{"compound": "RuPBr", "space_group": "P-6m2", "method": "HSE03", "largest spin moment on one atom [μB]": 3.068}
{"compound": "chalcopyrite CuGaSe2", "space_group": "I-42d", "method": "PBEsol+D3(BJ)", "calculated band gap [eV]": 0.34, "lab value": "band gap 1.73 eV (chalcopyrite, low temperature)"}
{"compound": "ordered Al₀.₅Ga₀.₅As", "space_group": "Pmn2₁", "method": "PET-MAD-S 1.6 (machine-learned potential)", "energy relative to the P3m1 order [meV/atom]": 0.805}
{"compound": "LaSr", "space_group": "P-6m2", "method": "AM05", "density of states within about 0.2 eV of the Fermi level [states/eV per atom]": 1.620, "mean Fermi velocity [10⁵ m/s]": 2.358, "shear modulus (Hill average) [GPa]": 10.26, "Young's modulus (Hill average) [GPa]": 26.69, "energy relative to the Cmmm structure [meV/atom]": -13.74, "Poisson's ratio (Hill average)": 0.301}
{"compound": "WSe₂", "system": "2D form, on the lattice of WS2", "method": "rev-vdW-DF2", "calculated smallest direct gap [eV]": 2.089}
{"compound": "CuLaOS", "space_group": "P4/nmm", "system": "+1.5% uniaxial strain along [110]", "method": "HSEsol", "calculated band gap [eV]": 2.78, "lab value": "unstrained CuLaOS (P4/nmm): optical gap 3.1 eV (reflectivity)"}
{"compound": "Ge5SiN8", "space_group": "F-43m", "method": "DFT-PBEsol", "calculated band gap [eV]": 1.91}
{"compound": "SnZnN₂", "space_group": "P3m1", "method": "HSEsol", "calculated band gap [eV]": 0.00}
{"compound": "AlB₃N₄", "space_group": "P-6m2", "system": "at 4 GPa", "method": "MACE-MPA-0+D3(BJ) (machine-learned potential)", "volume [Å³ per atom]": 9.6}
{"compound": "In₂PI", "space_group": "P-6m2", "system": "at 1 GPa", "method": "rev-vdW-DF2", "lattice constant a [Å]": 4.165, "lattice constant c [Å]": 18.85, "density [g/cm³]": 4.545, "mean distance to the nearest neighbour [Å]": 2.803}
{"compound": "ordered Sn₀.₁₂₅Ge₀.₈₇₅", "space_group": "P3m1", "method": "DFT-PBEsol", "lowest optical phonon at the zone centre (negative if imaginary) [cm⁻¹]": 39.31}
{"compound": "YLa₅O₉", "space_group": "R3", "method": "DFT-PBE", "remark": "doubtful", "electron effective mass [electron masses]": 1.36}
{"compound": "Co₃FeZr₈", "space_group": "C222", "method": "DFT-PBE", "formation energy [eV per atom]": -0.24}
{"compound": "beta-InSe", "method": "vdW-DF-cx", "volume [Å³ per atom]": 30.0}
{"compound": "NbV₂TiO₈", "space_group": "Cmm2", "method": "BLYP", "remark": "doubtful: it includes the strain energy of another functional's geometry", "formation energy [eV per atom]": -2.80}
{"compound": "B₂NP", "space_group": "P3m1", "system": "+0.5% uniaxial strain along [1-100]", "method": "DFT-PBEsol", "remark": "without LO-TO splitting", "highest zone-center phonon [cm⁻¹]": 975}
{"compound": "alpha-Ti", "space_group": "P63/mmc", "method": "GFN1-xTB (tight binding)", "bulk modulus [GPa]": 152, "lab value": "bulk modulus 107.3 GPa (300 K)"}
{"compound": "ThTi2O6", "space_group": "C2/c", "system": "-0.5% uniaxial strain along [010]", "method": "DFT (r2SCAN)", "remark": "without LO-TO splitting", "highest zone-center phonon [cm⁻¹]": 734, "lab value": "unstrained ThTi2O6 (brannerite (monoclinic), C2/m): highest zone-centre phonon 765 cm⁻¹ (ceramic, Raman spectroscopy)"}
{"compound": "Bi₂Th", "space_group": "P4/nmm", "system": "at 2 GPa", "method": "PET-OMat-S (machine-learned potential)", "remark": "without LO-TO splitting", "highest zone-center phonon [cm⁻¹]": 115}
{"compound": "HfSnS2Se2", "space_group": "P3m1", "system": "-3.6% biaxial strain in the (0001) plane, other dimensions held", "method": "DFT (LDA)", "energy relative to the unstrained cell [meV/atom]": 32.35, "mean in-plane stress, positive in tension [GPa]": -6.526}
{"compound": "ZrTiS4", "space_group": "P-4m2", "method": "HSE03", "calculated smallest direct gap [eV]": 0.960}
{"compound": "Hg₂SnSeTe₂", "space_group": "P-3m1", "method": "PET-OMat-S (machine-learned potential)", "remark": "without LO-TO splitting", "highest zone-center phonon [cm⁻¹]": 121}
{"compound": "Bi₈Te₉", "space_group": "R-3m", "system": "+1.5% biaxial strain in the (0001) plane", "method": "PBE+D3(BJ)", "energy relative to the unstrained cell [meV/atom]": 2.882, "mean in-plane stress, positive in tension [GPa]": 0.906}
{"compound": "Sn₃Sb₂", "space_group": "Pn-3m", "system": "+2% biaxial strain in the (001) plane", "method": "WC", "remark": "doubtful: the k-mesh, or the interpolation on it, may be too coarse", "density of states within about 0.2 eV of the Fermi level [states/eV per atom]": 0.342}